First-principles data

1. monoclinic MoHfSe2Te2 [#10]: DFT (r2SCAN) ρ 7.244 g/cm³, nearest-neighbor distance averaged over all atoms 2.659 angstrom, unit-cell parameter a 6.298 angstrom, unit-cell parameter b 3.632 angstrom, c 6.899 angstrom, β (conventional cell) 92.98 degrees
2. rock-salt stannous selenide [#225]: DFT (r2SCAN) atomic volume 27.2 Å3/atom [observed: volume 27.27 Å³/atom (diffraction)]
3. monoclinic NbTa5C3 [#8], under biaxial strain of -2% in the (100) plane: DFT-PBEsol atomic volume 13.3 Å3/atom
4. Na3NiF6 [P21/c]: PBE+U net magnetic moment μ 0.30 μ_B/atom
5. cubic Au7Pt [#225]: DFT-PBE bulk modulus B0 153 GPa
6. MoWSe3Te, ultrathin sheet, +1.5% uniaxial strain along the shortest lattice vector, other dimensions fixed: DFT-PBE (remark: doubtful) electron affinity χ 4.04 eV
7. Fe [Fm-3m]: MACE-MPA-0 (machine-learned potential) atomic volume 10.3 Å3/atom [observed: volume 11.58 Å³/atom (diffraction)]
8. rhombohedral Co3MnLi4O8 [#166], under biaxial strain of -1% in the (0001) plane: DFT-PBEsol net magnetic moment μ 0.13 μ_B/atom
9. orthorhombic GaAgSTe [#69], 1 GPa: DFT (r2SCAN) atomic volume 22.3 Å3/atom
10. tetragonal AlRuBi2O6 [#123], in the unit cell of Bi2RuFeO6: DFT (LDA) density of states N(E) averaged over approximately EF ± 0.2 eV 0.404 states/eV per atom
11. Al2O2Se [I4/mmm]: DFT-PBE (remark: without LO-TO splitting) ω_max(Γ) 702 cm⁻¹
12. B1 sodium fluoride: DFT-PBEsol calculated VBM–CBM gap 5.96 eV [observed: band gap 12.0 eV (298 K, approximate value)]